DFT results

DFT-PBEsol gives the (110) face of Ti2GaAl (Pmmm) (9.2 Å thin film) an E_surf of 1.83 J/m².

AM05 predicts that a neutral Sc monovacancy (V_Sc) (next to 2 Se and 4 Te) in GeSc2SeTe3 (Imm2) (relative to the pure elements, supercell of 35 atoms) (remark: doubtful: it includes the strain energy of another functional's geometry) has a defect formation enthalpy ΔHf of 4.01 eV.

CHGNet 0.3.0 (machine-learned potential) predicts that the (001) face of rocksalt NaCl (8.4 Å thin film) has an E_surf of 0.12 J/m². In the lab, it shows a surface energy of 0.3 J/m² ((001) face, extrapolated to 0 K, cleavage or contact angle).

DFT-PBE gives the (110) face of Cu (Fm-3m) (9.0 Å thin film) an E_surf of 1.53 J/m². When Cu (Fm-3m) is measured, the mean surface energy is 1.78 J/m².

HSE06@PBE predicts that MoWS4 (P-6m2) (under +1.6% of biaxial strain in the (0001) plane) (remark: doubtful: the step to a band edge, which was taken from another method's bands, may not hold here) has a computed widest gap in the density of states around EF of 1.219 eV and a computed gap between the highest occupied and lowest unoccupied levels of 1.219 eV. When unstrained MoWS4 (alloy, P63/mmc) is measured, the band gap is 1.4 eV (photoluminescence at ambient conditions).

DFT-PBEsol gives a neutral N monovacancy (V_N) in Al2NP (R3m) (28-atom simulation cell) a mean outward relaxation of the nearest neighbours around the defect of 0.045 Å and a maximum atomic displacement in the host lattice of 0.570 Å.

DFT (LDA) predicts that the (010) face of GeSi2N4 (P2_1/m) (6.0 Å thin film) (remark: doubtful: it includes the strain energy of another functional's geometry) has an E_surf of 2.75 J/m².

PBE+D3(BJ) gives HfZrVTe6 (Cm) a cell volume per atom of 27.1 Å³ per atom.